First-principles data

formula	space group	system	measured	theory	remark	calculated band gap [eV]
Co₂PtCu₈	C2/m	-	-	r2SCAN	-	0.00
CaV₄O₁₀	Pmm2	FM state	-	r2SCAN	-	0.00
TaNb6WC4	P3m1	at 8 GPa	-	MS0	-	0.00
Ni₂CuSn₄	R-3m	-	-	WC	-	0.00
Sr₂NiO₃Cl	P4/nmm	-	-	AM05	-	0.00
VSnS₃Se	Ima2	under biaxial strain of -2% in the (001) plane	-	PBEsol+DMFT	-	0.00
TiIrGe	P-6m2	-	TiIrGe (Pnma): band gap 0 eV (a metal, no gap)	PBEsol	-	0.00
ordered Y₂Se₀.₅Te₂.₅	C2/m	under biaxial strain of -1.2% in the (010) plane	-	HSE06	doubtful	0.26